Ta₂Nb₃W [Cm, #8]; optB88-vdW (remark: doubtful: it includes the strain energy of another functional's geometry); energy of mixing ΔE_mix (reference states: Ta₅W and Nb₅W, both in space group C2/m): 4.383 meV/atom
KAlH₂ [Cmcm, #63]; WC; electron effective mass m*: 0.28 m_0
ScPtCu [Cmcm, #63]; PBEsol; mean atomic volume: 16.0 Å³/atom
SrPd₃Au₂ [P6/mmm, #191]; LDA; enthalpy of formation: -0.47 eV/atom
ZnCd2STe2 [C222]; PET-OMat-S (machine-learned potential) (remark: without LO-TO splitting); highest-frequency Γ mode without LO–TO splitting: 232 1/cm
InGa4N3Sb2 [R3m]; HSE06; computed VBM–CBM gap: 0.00 eV
ScAlN₂ [P3m1, #156], under biaxial strain of -1.6% in the (0001) plane; HSE06; computed VBM–CBM gap: 4.19 eV
SrPtPdZn [R3m, #160]; r2SCAN; crystal density: 8.658 g/cm³; nearest-neighbor distance averaged over all atoms: 2.702 angstrom; a-axis lattice constant: 4.409 angstrom; unit-cell edge length c: 15.53 angstrom; average distance from the Pd site to its 7 nearest neighbors: 2.722 angstrom
SrPtAuIn [R3m]; PBEsol; C13: 28.50 GPa; C33: 65.96 GPa; C44: 20.37 GPa; polarization-averaged intraband plasma energy: 5.689 eV; ab-plane unscreened plasma frequency: 6.524 eV; bare c-axis plasma frequency ωp,c: 3.457 eV
AgNO₃ [R-3c, #167]; PET-OMat-S+D3(BJ) (machine-learned potential); mean atomic volume: 13.3 Å³/atom [experiment: AgNO3 (Pbca): volume = 12.97 Å³/atom (diffraction)]
LaPtSbO₆ [P312, #149], under biaxial strain of +0.8% in the (0001) plane; PBEsol; computed VBM–CBM gap: 2.33 eV
GaAlB2N4 [Amm2]; PBEsol; enthalpy of formation: -0.88 eV/atom
LaY₃PSbBi₂ [Pm, #6]; optB88-vdW (remark: doubtful: it includes the strain energy of another functional's geometry); enthalpy of formation: -1.20 eV/atom
LiO₄Cl [I-42m, #121]; LDA (remark: without LO-TO splitting); highest-frequency Γ mode without LO–TO splitting: 1052 1/cm
stannite-type Cu₂HgSnSe₄; HSE06; enthalpy of formation: -0.39 eV/atom
Na₂LiGaF₆ [Fm-3m, #225]; r2SCAN; mean atomic volume: 11.2 Å³/atom
Zn₂Hg₂Se₂STe [Pm, #6]; PET-OMat-S (machine-learned potential); enthalpy of formation: -0.39 eV/atom
TiSiC₂ [P-4m2, #115]; PBEsol; enthalpy of formation: -0.04 eV/atom
AgNCO [P21/m], -1.5% uniaxial strain along [100]; rVV10; mean atomic volume: 14.9 Å³/atom [experiment: unstrained AgNCO (P21/m): volume = 14.89 Å³/atom (diffraction)]
Ba₆MgZnS₈ [R32, #155]; HISS+SOC; incompressibility: 45 GPa
Be₂HgZnSe₄ [P3m1, #156]; PET-OMat-S+D3(BJ) (machine-learned potential); enthalpy of formation: -0.49 eV/atom
In₂AlNAs₂ [I-4m2, #119]; PBEsol; Hill shear modulus: 33.99 GPa; E_Hill: 89.18 GPa; C11: 135.7 GPa; C12: 41.46 GPa; C13: 63.35 GPa; C33: 104.5 GPa
RbNa₂AgO₂ [Pnnm, #58]; LDA+U (remark: doubtful); orientationally averaged effective hole mass (harmonic average): 2.838 m_0
Cs₂Li₄BiSb [Pmm2, #25]; PBEsol (remark: doubtful); average high-frequency dielectric constant: 7.101; orientationally averaged refractive index in the long-wavelength limit: 2.665